First-principles data

formula	symmetry	case	theory	remark	result	observed
SnLi₂MgS₄	I4̄2m, #121	-	PBEsol	-	unit-cell parameter a 5.548 angstrom; cell length c 11.29 angstrom; mass density 2.724 g/cm^3; mean nearest-neighbour distance 2.409 angstrom	-
HfSn2Se3S3	R3	-	HSE06+D3(BJ)	doubtful: it includes the strain energy of another functional's geometry	formation energy per atom -0.84 eV per atom	-
cubic strontium titanium oxide	Pm3̄m, #221	-	r2SCAN	-	lowest Γ-point phonon frequency excluding acoustic modes (imaginary reported as negative) -84.97 cm⁻¹; average high-frequency dielectric constant 5.639; n_∞ (orientational average) 2.375; optical anisotropy Δn (n_e − n_o) 0.000	electronic permittivity = 5.1 (cubic perovskite, single crystal, ellipsometry), refractive index = 2.49; SrTiO3 (phase not stated): size of the birefringence = 0.001 (single crystal, 99% 18O-substituted, ferroelectric, approximate low-temperature maximum, zero field, rotating analyzer)
Ni₅Ru₃	Cmmm, #65	-	r2SCAN	-	unit-cell parameter a 7.202 angstrom; b-axis lattice constant 7.218 angstrom; cell length c 3.600 angstrom; mass density 10.59 g/cm^3; mean nearest-neighbour distance 2.534 angstrom	-
NiIrFeV	Pmmm, #47	-	LDA	doubtful	electronic DOS in a window of about ±0.2 eV centered on the Fermi energy 0.696 states/eV per atom; avg. Fermi velocity v_F 3.009 10⁵ m/s; spin polarization around the Fermi energy -30.99 %; maximum local spin moment 1.820 μ_B	-
LiCuZnHfS4	P222	-	r²SCAN0	-	calculated lowest direct band-gap energy E_dir 3.606 eV	-
Zn₃Be₃S₄Te₂	P3m1, #156	-1.5% biaxial strain in the (0001) plane	WC	-	calculated energy gap 1.26 eV	-
SnCdTlKTe₄	I222, #23	-	LDA	doubtful: it includes the strain energy of another functional's geometry	formation energy per atom -0.40 eV per atom	-
Al₄CuZnO₈	F4̄3m, #216	at 8 GPa	mBEEF	-	electronic DOS in a window of about ±0.4 eV centered on the Fermi energy 0.221 states/eV per atom; spin polarization around the Fermi energy -97.65 %; maximum local spin moment 0.656 μ_B	-
C22H12N2O2S	P-1	-	rev-vdW-DF2	doubtful	electron effective mass 5.45 m0	-
ε-SnAg₃	Pmmn, #59	+2% biaxial strain in the (100) plane, other dimensions held	vdW-DF-C09	-	electronic DOS in a window of about ±0.2 eV centered on the Fermi energy 0.293 states/eV per atom	-
Ge₁₀SSeTe₈	C2/m, #12	-	PBEsol	-	V/N 24.6 Å^3/atom	-